First-principles data

- fcc Cu: r2SCAN+D4 mean atomic volume 11.3 Å³/atom; vs expt.: volume 11.81 Å³/atom (diffraction)
- defect chalcopyrite HgIn₂Te₄ in I4̄: GGA-PBE mean atomic volume 37.2 Å³/atom; vs expt.: volume 33.81 Å³/atom (diffraction)
- body-centered cubic Na: optB86b-vdW mean atomic volume 36.6 Å³/atom; vs expt.: volume 37.71 Å³/atom (5 K, diffraction)
- chalcopyrite AgAlS₂ in I4̄2d: optB88-vdW mean atomic volume 21.5 Å³/atom; vs expt.: volume 20.80 Å³/atom (diffraction)